L12 Pt3Y was studied in DFT (PBEsol), where its electron-phonon coupling constant λ equals 0.280 and its electronic mean free path at T = 300 K equals 10.76 nm. Within DFT (r2SCAN), CsCl-type AuLu is found to have an electron-phonon coupling constant λ of 0.491 and an electronic mean free path at T = 300 K of 6.265 nm. Within DFT (PBEsol), TiMo3 (P4/mmm, tetragonal) (remark: doubtful: the k-mesh, or the interpolation on it, may be too coarse) is found to have an electron-phonon coupling constant λ of 0.372. CrB-type VB (Cmcm) was studied in DFT (PBEsol), where its electron-phonon coupling constant λ equals 0.186 and its electronic mean free path at T = 300 K equals 15.37 nm. In the lab, unstrained NbN (Fm-3m) shows an electron–phonon coupling constant of 0.906 (by McMillan's formula). WC-type niobium nitride (P-6m2, hexagonal) (+2% biaxial (11-20) strain at constant perpendicular cell length) was studied in DFT (PBEsol) (remark: doubtful), where its electron-phonon coupling constant λ equals 0.093 and its electronic mean free path at T = 300 K equals 23.22 nm. In experiments on Au (Fm-3m), the electron–phonon coupling constant is 0.13 (femtosecond pump-probe reflectivity). gold (Fm-3m, cubic) was studied in DFT (r2SCAN), where its electron-phonon coupling constant λ equals 0.207 and its electronic mean free path at T = 300 K equals 30.55 nm. ScAl3 (Pm-3m) (on the lattice of LiAl3) was studied in DFT (PBEsol), where its electron-phonon coupling constant λ equals 0.171 and its electronic mean free path at T = 300 K equals 26.22 nm. Experimentally, Cu (Fm-3m) has an electron–phonon coupling constant of 0.08 (femtosecond pump-probe reflectivity). Within DFT (r2SCAN), fcc copper is found to have an electron-phonon coupling constant λ of 0.125 and an electronic mean free path at T = 300 K of 39.94 nm. Within DFT (PBEsol), ZrLi (Pm-3m, cubic) is found to have an electron-phonon coupling constant λ of 0.595 and an electronic mean free path at T = 300 K of 3.152 nm. TaMo (Pm-3m) (on the lattice of WMo) was studied in DFT (PBEsol), where its electron-phonon coupling constant λ equals 0.244 and its electronic mean free path at T = 300 K equals 19.29 nm. Within DFT (PBEsol), lutetium dihydride (Fm-3m, cubic) (at the lattice parameters of ScH2) is found to have an electron-phonon coupling constant λ of 0.253 and an electronic mean free path at T = 300 K of 14.58 nm. Within DFT (PBEsol), CaF2-type PtGa2 (under biaxial strain of +2% in the (110) plane) is found to have an electron-phonon coupling constant λ of 0.683 and an electronic mean free path at T = 300 K of 7.393 nm. In experiments on Ir (Fm-3m), the electron–phonon coupling constant is 0.34 (by McMillan's formula, from Tc and Debye temperature with mu* = 0.13). Within DFT (r2SCAN), face-centered cubic iridium (remark: doubtful) is found to have an electron-phonon coupling constant λ of 0.429. Within DFT (r2SCAN), B2 RuAl (Pm-3m) is found to have an electron-phonon coupling constant λ of 0.389 and an electronic mean free path at T = 300 K of 8.743 nm. In the lab, Ta (Im-3m) shows an electron–phonon coupling constant of 0.68 (tunnelling). Within DFT (PBEsol), alpha-tantalum is found to have an electron-phonon coupling constant λ of 0.942 and an electronic mean free path at T = 300 K of 3.710 nm. B2 RuGa (Pm-3m) was studied in DFT (r2SCAN), where its electron-phonon coupling constant λ equals 0.507 and its electronic mean free path at T = 300 K equals 5.880 nm. AlB2-type scandium diboride (sheared by +3% between the [11-20] and [0001] axes) was studied in DFT (r2SCAN), where its electron-phonon coupling constant λ equals 0.321 and its electronic mean free path at T = 300 K equals 13.30 nm. Within DFT (PBEsol), L12 Zr3Al (remark: doubtful) is found to have an electron-phonon coupling constant λ of 0.401. As measured, unstrained In (I4/mmm) has an electron–phonon coupling constant of 0.81. Within DFT (PBEsol), indium (I4/mmm, tetragonal) (+1.5% biaxial (110) strain at constant perpendicular cell length) is found to have an electron-phonon coupling constant λ of 1.036 and an electronic mean free path at T = 300 K of 8.298 nm. When Ag (Fm-3m) is measured, the electron–phonon coupling constant is 0.13 (recommended thermodynamic lambda). Ag (Fm-3m) was studied in DFT (r2SCAN), where its electron-phonon coupling constant λ equals 0.140 and its electronic mean free path at T = 300 K equals 49.36 nm. Within DFT (PBEsol), CaF2-type platinum dialuminide (at the lattice parameters of PtGa2) is found to have an electron-phonon coupling constant λ of 0.407 and an electronic mean free path at T = 300 K of 13.28 nm. Within DFT (PBEsol), B11 ZrAg (+3.6% [110] uniaxial strain) is found to have an electron-phonon coupling constant λ of 0.279 and an electronic mean free path at T = 300 K of 8.458 nm. B2 TiRu (Pm-3m, cubic) was studied in DFT (r2SCAN), where its electron-phonon coupling constant λ equals 0.130 and its electronic mean free path at T = 300 K equals 36.98 nm. Within DFT (PBEsol), B2 ZrRu (Pm-3m) (at 8 GPa) is found to have an electron-phonon coupling constant λ of 0.172 and an electronic mean free path at T = 300 K of 32.05 nm. AlB2-type zirconium diboride (P6/mmm, hexagonal) (-0.8% [11-20] uniaxial strain) was studied in DFT (r2SCAN), where its electron-phonon coupling constant λ equals 0.126 and its electronic mean free path at T = 300 K equals 48.11 nm. fcc palladium (at 15 GPa) was studied in DFT (r2SCAN), where its electron-phonon coupling constant λ equals 0.341 and its electronic mean free path at T = 300 K equals 9.470 nm. NiSi2 (Fm-3m) was studied in DFT (PBEsol), where its electron-phonon coupling constant λ equals 0.271 and its electronic mean free path at T = 300 K equals 13.34 nm. When unstrained PdTe2 (P-3m1) is measured, the electron–phonon coupling constant is 0.59 (polycrystal, by McMillan's formula, McMillan formula with mu* = 0.13). Within DFT (PBEsol), palladium ditelluride (P-3m1, trigonal) (-1.5% [11-20] uniaxial strain) is found to have an electron-phonon coupling constant λ of 0.521 and an electronic mean free path at T = 300 K of 8.080 nm. As measured, unstrained AuGa2 (fluorite, Fm-3m) has an electron–phonon coupling constant of 0.442 (single crystal, by McMillan's formula, from measured Tc, assuming mu* = 0.1). Within DFT (PBEsol), AuGa2 (Fm-3m) (on the lattice of PtGa2) is found to have an electron-phonon coupling constant λ of 0.465 and an electronic mean free path at T = 300 K of 13.48 nm. Within DFT (PBEsol), ScMg (Pm-3m, cubic) (at the lattice parameters of ScAg) is found to have an electron-phonon coupling constant λ of 0.372 and an electronic mean free path at T = 300 K of 3.530 nm. When InTe (Fm-3m) is measured, the electron–phonon coupling constant is 0.63 (cubic rocksalt, by McMillan's formula, specific heat with McMillan formula). rock-salt indium monotelluride was studied in DFT (PBEsol), where its electron-phonon coupling constant λ equals 0.632 and its electronic mean free path at T = 300 K equals 6.641 nm. titanium phosphide (P63/mmc, hexagonal) was studied in DFT (PBEsol) (remark: doubtful), where its electron-phonon coupling constant λ equals 0.359.